Calculated properties

1. Ta₂CaSrO₆ [P4/mmm], external pressure of 8 GPa: LDA (remark: doubtful) density of states within about 0.2 eV of the Fermi energy 0.219 states/eV per atom
2. Li6BSi2 [P-62m], on the lattice of Ti6BSi2: PBE density of states within about 0.2 eV of the Fermi energy 0.464 states/eV per atom
3. Ti₅Zr [P6̄m2], external pressure of 10 GPa: WC density of states within about 0.2 eV of the Fermi energy 0.944 states/eV per atom
4. FeV₄S₈ [F4̄3m]: WC density of states within about 0.4 eV of the Fermi energy 0.617 states/eV per atom, spin polarization near the Fermi level -16.67 %, highest spin moment of any atom 3.312 μ_B
5. Sn₂Ga₃Ag₃ [Pmm2], external pressure of 0.5 GPa: PBE density of states within about 0.2 eV of the Fermi energy 0.394 states/eV per atom
6. SnSi₅ [P3m1]: GW (G0W0 from PBE) calculated band gap 0.53 eV
7. SnPbAu₄P₄ [Amm2]: r²SCAN density of states within about 0.2 eV of the Fermi energy 0.330 states/eV per atom
8. B2NP [R3m]: GFN1-xTB (tight binding) hole effective mass mh* harmonically averaged over directions 0.321 m_0, G_VRH 170.8 GPa, Young's modulus (Voigt–Reuss–Hill average) 404.6 GPa, elastic tensor component C11 412.3 GPa, elastic tensor component C12 83.84 GPa
9. Cr₃SrO₇ [Pmmn]: PBE+U V/N 14.0 Å^3/atom
10. HfGeO4 [P-4m2], on the lattice of HfSnO4: LDA calculated minimum direct band gap 0.414 eV
11. InCr2Fe3O9 [Cmcm]: PBE+U highest spin moment of any atom 4.240 μ_B
12. PbFCl [P6₃/mmc], uniaxial strain ε = +0.5% along [0001]: SCAN hole effective mass mh* harmonically averaged over directions 0.880 m_0, E(ε) − E(0) -0.054 meV/atom, uniaxial stress (+ tensile, − compressive) 0.162 GPa
13. B8 AlP, under biaxial strain of -0.5% in the (0001) plane: PBEsol V/N 15.8 Å^3/atom
14. ScBe₅ [P6/mmm]: PET-OMAD-S (machine-learned potential) V/N 10.3 Å^3/atom
15. Bi₂ZnAlCu₁₂ [P6̄m2]: r²SCAN density of states within about 0.4 eV of the Fermi energy 0.300 states/eV per atom
16. RbOH [Cmcm], under biaxial strain of +2% in the (001) plane, other dimensions fixed: PET-OMat-S+D3(BJ) (machine-learned potential) (remark: without LO-TO splitting) highest-frequency Γ mode without LO–TO splitting 3716 cm-1
17. SnAlZr₃Hf₃ [R3̄]: LDA density of states within about 0.4 eV of the Fermi energy 1.171 states/eV per atom
18. Ba3CdF8 [Pm-3m]: PBEsol CBM effective mass 0.58 m_0
19. Ga₂TeSe [P6̄m2], uniaxial strain ε = +1.6% along [11̄00]: PBE+D3(BJ) frequency of the lowest Γ-point optical mode (negative values denote imaginary frequencies) 19.26 cm-1
20. rock salt AgCl: PBEsol V/N 20.2 Å^3/atom [lab value: volume = 21.33 Å³/atom (diffraction)]
21. zinc blende CdS, uniaxial strain ε = -3% along [001]: PET-OMAD-S (machine-learned potential) V/N 24.6 Å^3/atom [lab value: unstrained CdS (F-43m): volume = 24.81 Å³/atom (diffraction)]
22. Sn₂MgCdO₆ [R3]: MACE-MPA-0 (machine-learned potential) formation energy per atom -1.91 eV/atom
23. Nb₂TiHf₂N₅ [Immm], under biaxial strain of +2.25% in the (010) plane: PBE V/N 11.3 Å^3/atom
24. AgAlO2 [I4mm], at 8 GPa: r2SCAN+D3(BJ) length of lattice vector a 3.590 angstrom, lattice parameter c 7.873 angstrom, ρ 5.460 g cm⁻³, nearest-neighbor distance averaged over all atoms 1.929 angstrom, d_min(Ag–any atom) 2.328 angstrom